* BiPd (space group P63/mmc), +2.4% uniaxial strain along [1-100]: PW91 density of states within about 0.2 eV of the Fermi energy 0.510 states/eV per atom, ⟨v_F⟩ 8.286 10⁵ m/s, energy relative to the unstrained structure 1.434 meV per atom, σ (uniaxial, tension positive) 0.831 GPa
* MoN2Ru (space group R-3m), at 6 GPa: r²SCAN cell length a 3.169 Å, c-axis length 13.40 Å, calculated density 9.615 g/cm³, mean nearest-neighbor separation 2.136 Å, shortest Ru–neighbor distance in the first coordination shell 2.127 Å, distance from Ru to its farthest first-shell neighbor 2.127 Å
* Cl2MoN2Ta (space group P-6m2): WC density of states within about 0.2 eV of the Fermi energy 0.511 states/eV per atom
* wurtzite GaN (space group P63mc), +1.5% biaxial strain in the (0001) plane, other dimensions held: GW (G0W0 from PBE) theoretical E_g 2.84 eV; vs measured: unstrained GaN (wurtzite, P63mc): band gap 3.4 eV (optical)
* BaHf3O9Sr2 (space group P-3m1): SevenNet-0 (machine-learned potential) mean atomic volume 14.4 Å³/atom
* SbAlNAs (space group P3m1): PBE calculated density 4.720 g/cm³, mean nearest-neighbor separation 2.160 Å, cell length a 3.998 Å, c-axis length 6.041 Å, ⟨d⟩ from the Sb site to its 3 NNs 2.341 Å
* Hg2SSe (space group P3m1): PET-OMat-S (machine-learned potential) lowest optical-branch frequency at the BZ center (negative for an imaginary mode) 23.66 cm⁻¹
* GaTbZn2 (space group Fm-3m): PBEsol calculated density 8.478 g/cm³, mean nearest-neighbor separation 2.838 Å, cell length a 6.554 Å, ⟨d⟩ from the Zn site to its 8 NNs 2.838 Å
* BrCd2Sb (space group P3m1), on the lattice of Cd2AsBr: LDA density of states within about 0.2 eV of the Fermi energy 0.172 states/eV per atom
* SnSSe (space group Imma): RPBE (remark: doubtful: it includes the strain energy of another functional's geometry) heat of formation -0.29 eV per atom
* ordered In0.5Ga0.5P (space group P3m1), at 6 GPa: GW (G0W0 from PBE) theoretical E_g 1.58 eV; vs measured: In0.5Ga0.5P (alloy, F-43m) at ambient pressure: band gap 1.9 eV (298 K, direct, random alloy (disordered Ga/In))
* In2GaPSb2 (space group Imm2): PBE heat of formation -0.13 eV per atom